First-principles data

[PET-OMAD-S (machine-learned potential)] hexagonal B2Hf: cell volume per atom = 9.8 Å3/atom [lab value: volume 9.90 Å³/atom (diffraction)]
[PBEsol+D3] AsI2 [P-1]: cell volume per atom = 32.5 Å3/atom
[DFT-PBEsol] CGeSi6Sn4 [P1], (010)-plane biaxial strain: -1%: cell volume per atom = 21.9 Å3/atom
[DFT-r2SCAN] NiPSbZr2 [P6_3/mmc]: cell volume per atom = 18.4 Å3/atom
[PET-OMat-S (machine-learned potential)] Ag2HfO6S [Fm-3m], at a pressure of 10 GPa: cell volume per atom = 10.3 Å3/atom
[DFT-r2SCAN] beta-quartz GeO2: cell volume per atom = 16.3 Å3/atom [lab value: GeO2 (P42/mnm): volume 9.22 Å³/atom (diffraction)]
[PET-MAD-S 1.6 (machine-learned potential)] GaPt6Ta [P4/mmm]: cell volume per atom = 15.4 Å3/atom
[HSE12] B1 CTa, (111)-plane biaxial strain: -2.4%: cell volume per atom = 10.6 Å3/atom [lab value: unstrained CTa (Fm-3m): volume 11.04 Å³/atom (diffraction)]
[DFT-HSE06] Na4LiI5 [R-3m]: cell volume per atom = 32.7 Å3/atom
[DFT-HSE06] CoCuO4 [I41md], at 16 GPa (remark: doubtful): cell volume per atom = 8.3 Å3/atom
[DFT-HSE06] As3Be2PSi2 [C2]: cell volume per atom = 18.2 Å3/atom
[DFT-HSE06] Mg2Pb3S3Se2 [Imm2]: cell volume per atom = 24.3 Å3/atom
[DFT-HSE06] Al2Mo4NbPt [Pm]: cell volume per atom = 15.3 Å3/atom
[r2SCAN+D3(BJ)] NbS6W2 [P-6m2]: cell volume per atom = 19.0 Å3/atom
[DFT-HSE06] β-MgMoO4 [C2/m], (001)-plane biaxial strain: -0.75%: cell volume per atom = 13.3 Å3/atom [lab value: unstrained MgMoO4 (C2/m): volume 13.23 Å³/atom (293 K, diffraction)]
[PET-OMat-S (machine-learned potential)] Ag3AuBa3In2 [Cm]: cell volume per atom = 31.1 Å3/atom
[GFN1-xTB (tight binding)] As5B6Sb [Pm], (100)-plane biaxial strain: -2%: cell volume per atom = 13.2 Å3/atom
[r2SCAN+SOC] Ge2NbTi2 [P4/mbm]: cell volume per atom = 16.1 Å3/atom
[SevenNet-0 (machine-learned potential)] Ca4Ti3O10 [I4/mmm]: cell volume per atom = 12.2 Å3/atom
[PET-OMAD-S (machine-learned potential)] HfZrN2 [C2/m], -1% biaxial strain in the (001) plane: cell volume per atom = 11.4 Å3/atom
[PET-OMat-S (machine-learned potential)] CuSi2 [Fm-3m]: cell volume per atom = 15.1 Å3/atom
[DFT-HSE06] Dy2Pt3ReSi4 [P-4m2]: cell volume per atom = 17.0 Å3/atom
[MACE-MPA-0 (machine-learned potential)] CrN2W [Cm]: cell volume per atom = 9.2 Å3/atom
[DFT-r2SCAN] AlH6Sm [R-3m]: cell volume per atom = 8.9 Å3/atom